crystal  space group  method  remark  result  expt.
Ti5AuIn4  P4/mmm  DFT (r2SCAN)  -  ρ × λ (worst axis) 229 ×10⁻¹⁶ Ω m²  -
Ca2YCu9  R-3m  DFT (r2SCAN)  -  unscreened intraband plasma energy 4.18 eV; lowest bare plasma energy over all polarisations 4.00 eV; lowest bulk plasmon energy 9.43 eV; −ε′/ε″ (633 nm) 0.83; absorptance averaged over the solar spectrum in the opaque limit 28 %; daylight transmittance of a 10 nm film 38 %  -
Mn5P  Cmmm  DFT (r2SCAN)  -  distance between nearest manganese atoms 2.60 angstrom; Mn–P nearest-neighbor distance 2.60 angstrom  -
LaAlSi  I-4m2  DFT (r2SCAN)  -  atomic volume 23.0 Å3/atom  -
AgSO4  I-4  r2SCAN shifted to the HSE06 gap  -  n(0) 2.13; high-frequency dielectric constant 4.52; refractive index at 589 nm 4.20; Δn (long-wavelength limit) 0.368; birefringence Δn at 589 nm 1.415; direct absorption onset at α = 1 μm⁻¹ 2.08 eV  -
Ag5AsSe4  P1  hybrid DFT (HSE06)  -  calculated band gap E_g 1.54 eV  -
La3RhAl3Ge2  P-62m  DFT (r2SCAN)  -  ρ × λ (worst axis) 46.4 ×10⁻¹⁶ Ω m²  -
MoSb2S  C2/m  DFT (r2SCAN)  -  reflectivity at 450 nm 49 %; reflectivity at 550 nm 48 %; reflectivity at 633 nm 47 %; reflectivity at 650 nm 46 %  -
La2Zn6In  P-3m1  DFT (r2SCAN)  -  magnitude of the Zn quadrupole coupling constant 6.86 MHz; highest Zn NQR frequency 1.91 MHz; indium electric field gradient (V_zz) 6.66 ×10²¹ V/m²; EFG asymmetry (In) 0.00; magnitude of the In quadrupole coupling constant 124 MHz; highest In NQR frequency 20.7 MHz  -
MnIn2F4  I4/mmm  r2SCAN+U  -  band-gap shift per unit pressure -23.7 meV/GPa; calculated hydrostatic deformation potential of the gap (dE_g/dlnV) 1.22 eV; calculated dE_g^dir/d ln V 0.96 eV; d ln M/d ln V 0.04; hydrostatic bulk modulus 51.5 GPa  -
Ag2CuTeS4  I-4  DFT (r2SCAN)  -  Te 5p PDOS per atom integrated over occupied states 3.1; S 3p PDOS per atom integrated over occupied states 4.7; DOS-weighted average of E − E_F over occupied S 3p states -3.59 eV  -
Ba2MnO4  Pna21  r2SCAN+U  -  ΔE_hull 87 meV per atom; density 5.55 g/cm3  -
Fe2AlSi  P4/mmm  DFT (r2SCAN)  -  unscreened intraband plasma energy 5.17 eV; lowest bare plasma energy over all polarisations 4.80 eV; absorptance averaged over the solar spectrum in the opaque limit 50 %; daylight transmittance of a 10 nm film 26 %; average interband ε₂ between 800 and 2500 nm 7.5  -
YCu2GaGe  P4/nmm  DFT (r2SCAN)  metallic, and in good metals electrons carry most of the heat  bulk modulus divided by modulus of rigidity 1.90; longitudinal sound velocity 5.12 km s⁻¹; transverse acoustic velocity 2.85 km s⁻¹; Debye sound velocity v_D 3.17 km s⁻¹; θ_Debye 370 K; minimum lattice thermal conductivity κ_min 0.92 W/mK  -
Sr3Zn2O4Cl2  I4/mmm  DFT (r2SCAN)  -  formation energy per atom -2.42 eV/atom  -
BaPuO4(OH)·H2O  P-1  DFT (r2SCAN)  -  Pu spin moment magnitude (with SOC) 0.90 μ_B  -
Ti3Ta3N  Fd-3m  DFT (r2SCAN)  -  ε_2 at 3 eV excluding the intraband (Drude) term 19; ε_2 at 5 eV excluding the intraband (Drude) term 10  -
Tb4SiBr6  Pbam  r2SCAN+rVV10  -  absorption cross section per particle volume (C_abs/V) for a small sphere immersed in water, 400 to 700 nm 17 μm²/μm³; absorption cross section per particle volume (C_abs/V) for a small sphere immersed in water, 700 to 1350 nm 9.2 μm²/μm³  -
La2Ir4SnSb3  P-4m2  DFT (r2SCAN)  -  colour parameter L* 72; a* coordinate in CIELAB color space -2; CIELAB b* (+ yellow, − blue) 2; CIE 1976 a,b chroma 2  -
CaTi2O5  C2  DFT (r2SCAN)  -  average QTAIM atomic volume of Ca 12.7 Å^3; average QTAIM atomic volume of Ti 6.9 Å^3; average QTAIM atomic volume of O 13.7 Å^3  -
ZnInF5·7H2O  P-1  r2SCAN+rVV10  -  m_e* 0.57 m0  -
Ru  R-3m  DFT (r2SCAN)  -  plasma frequency ω_p 7.67 eV; v_F,rms 6.08 ×10⁵ m/s; resistivity–mean free path product (ρλ) 5.53 ×10⁻¹⁶ Ω m²; minimum unscreened plasma frequency 5.28 eV; maximum plasma frequency 8.61 eV; ρλ product along the best axis 4.55 ×10⁻¹⁶ Ω m²  Ru (P63/mmc): product of resistivity and mean free path = 5.06 10⁻¹⁶ Ω m² (film, by Fuchs' model, Fuchs-Sondheimer fit of resistivity against thickness)
RbPbGaF6  P312  r2SCAN shifted to the HSE06 gap  -  n(0) 1.50; high-frequency dielectric constant 2.24; refractive index at 589 nm 1.51; Δn (long-wavelength limit) 0.035; birefringence Δn at 589 nm 0.035; Abbe number 47  -
Ti2Co3Ir3  Pmmm  DFT (r2SCAN)  -  formation energy per atom -0.49 eV/atom  -
LaScAl2  P4/mmm  DFT (r2SCAN)  -  unscreened intraband plasma energy 3.80 eV; lowest bare plasma energy over all polarisations 3.38 eV; lowest bulk plasmon energy 12.90 eV; −ε′/ε″ (633 nm) 0.17; absorptance averaged over the solar spectrum in the opaque limit 40 %; daylight transmittance of a 10 nm film 20 %  -
KOsBr6  C2/c  r2SCAN+rVV10  -  mean combined spin moment of each Os atom and the polarization it induces 3 μ_B  -
Tl2HgSnBr4  C2/m  r2SCAN+rVV10  -  calculated direct gap E_g^dir 1.83 eV; calculated band gap including spin-orbit coupling 1.67 eV  -
NaLaFeO4  I4mm  hybrid DFT (HSE06)  -  maximum magnitude of the atomic-sphere moment μ(Fe) 3.43 μ_B  -
Dy5Tl3  I4/mcm  DFT (r2SCAN)  -  formation energy per atom -0.43 eV/atom  -
Heusler LaAu2In  -  DFT (r2SCAN)  -  ε_2 at 3 eV excluding the intraband (Drude) term 8.2; ε_2 at 5 eV excluding the intraband (Drude) term 6.3  -
double perovskite LiSm2OsO6  -  DFT (r2SCAN)  -  θ_CW without 4f moments -116 K  -
CsRbCo2Cl8  P-1  r2SCAN+U+rVV10  -  spacing between the uppermost valence band and the next one of like spin 0.00 eV  -